First-principles data

Formula & Space group & System & Functional & Remark & Computed band gap [eV] & observed \\
\hline
tetragonal SrMoS$_4$ & #141 & - & B3PW91 & - & 2.26 & - \\
C4H5NO4Se & P-1 & +0.8% uniaxial strain along [010] & DD-PBE0 & - & 5.61 & - \\
rhombohedral CdBe$_4$SSe$_4$ & #160 & - & DD-r²SCANH & - & 2.59 & - \\
hexagonal FeS & #194 & - & MVS & doubtful: a missing or small moment may come from starting with too little spin, or none & 0.00 & FeS (hexagonal troilite, P-62c): band gap 0.04 eV \\